Compound, Space group, System, Method, Result, expt.
Ca3UO6, R-3, -, r²SCAN, net magnetic moment 0.00 μB/atom, -
Tl4WO5, "I4, No. 79", -, "a calculation of effective masses (r²SCAN on HSE06's structure, without spin-orbit coupling)", mean hole mass in r2SCAN 1.23 mₑ; density-of-states mass of the electrons 0.45 mₑ; electron mass in the lightest direction 0.41 mₑ; electron mass in the heaviest direction 0.59 mₑ; electrons' distance to the next band at their edge 0.44 eV; density-of-states mass of the holes 2.50 mₑ, -
beryllium aluminium oxide (BeAl2O4), "Pnma, No. 62", "temperature: 300, bands: hse06, carriers: holes, doping: 19", strained cells' stresses (r²SCAN), "longitudinal modulus, as AMSET was given it 454 GPa", -
K4Ge2SiTe6, "P1, No. 1", -, r²SCAN, volume 35.5 Å³/atom, -
BaSr2PbSe4, "Pmmm, No. 47", -, r²SCAN+rVV10, formation energy -1.94 eV/atom, -
Ba2NiTiO5, "P63/mmc, No. 194", -, r²SCAN+rVV10, formation energy -2.73 eV/atom, -
Sb5Te4, "C2/m, No. 12", -, r²SCAN, volume 33.9 Å³/atom, -
HfSbI, "Pmmn, No. 59", -, r²SCAN+D4, volume 32.8 Å³/atom, -
TlCuS, P4/nmm, -, r²SCAN+rVV10, formation energy -0.34 eV/atom, "formation enthalpy = -88.31 kJ/mol (298 K, EMF of cells with a Cu+ solid electrolyte)"
KSnAs, "P63mc, No. 186", -, r²SCAN, density 4.06 g/cm³, -
Ba2GaGe3, "P-6m2, No. 187", -, "r²SCAN, from the optical spectrum", plasma energy of the free electrons 3.97 eV, -
Nb2Al, "P-3m1, No. 164", -, "r²SCAN, from the Fermi surface", mean plasma frequency 4.85 eV, -
yttrium monotelluride (YTe), "P4/nmm, No. 129", -, linear response in PBEsol, electron-phonon coupling λ 0.45, -
PtGeS3, "Pmma, No. 51", -, HSE06+D3, net magnetic moment 0.00 μB/atom, -
LuGa3, "Pm-3m, No. 221", -, r²SCAN, width of the hyperbolic range of photon energy 0.00 eV; chroma C* 2; lightness L* 87; redness a* -2; yellowness b* -1; least plasma energy over polarisations 7.45 eV, -
SiPCl, Pca21, -, HSE, calculated least direct gap 3.85 eV, -